Calculated properties

1. rhombohedral Na3CuF6 (space group R-3, #148): r²SCAN+U+rVV10 (remark: the magnetic order is undecided) largest local moment 1.24 μ_B, magnetization 0.00 T, energy change from FM to the most stable non-FM ordering 0.0 meV per magnetic atom
2. (001) tetragonal Bi2O2Se surface (space group I4/mmm, #139): the study of adsorption in HSE06+D4 (starting from r²SCAN+rVV10's structures) E_ads of CO (HSE06+D4) -0.35 eV
3. Cu2InBSe4 (space group I-4): hybrid DFT (HSE06) calculated minimum direct band gap 1.77 eV, calculated fundamental gap including spin–orbit effects 1.68 eV, mass per unit volume 5.67 g/cc, formation energy with respect to competing phases 24 meV atom⁻¹
4. orthorhombic Zr3CoP2 (space group Pnma, #62): DFT (r2SCAN) calculated band gap 0.0 eV
5. (102) tetragonal Be2GeSiP4 surface (space group I-4, #82): DFT (r2SCAN) specific surface energy 1.2 J m⁻²
6. trigonal Hf3TaAl2C2 (space group P3m1, #156): DFT (r2SCAN) net magnetization 0.0 μB per atom
7. orthorhombic ThTaB4 (space group Cmmm, #65), spin polarisation off: r²SCAN+rVV10 calculated band gap 0.0 eV
8. Sc6GeTe5 (space group C2/m), (131) surface: r²SCAN+rVV10 specific surface energy 0.6 J m⁻²
9. orthorhombic Gd3AlO6 (space group Cmc21, #36): an estimate of Ce³⁺'s light (r²SCAN+U ΔSCF and a learned potential's force constants) estimated Ce³⁺ Stokes shift 0.45 eV, estimated FWHM of each of the two Ce³⁺ emission bands at 300 K 280 meV
10. kesterite Cu2CdGeSe4: DFT (r2SCAN) net magnetization 0.0 μB per atom
11. (312) tetragonal CdZn4Se4S surface (space group I-4, #82): r²SCAN+rVV10 semi-local DFT ionization potential (IP) 6.02 eV, semilocal electron affinity χ = E_vac − E_C 4.24 eV
12. half-Heusler LiMgBi (space group F-43m, #216): r²SCAN+rVV10 modulus of elasticity in shear 26 GPa, Young's modulus E 62 GPa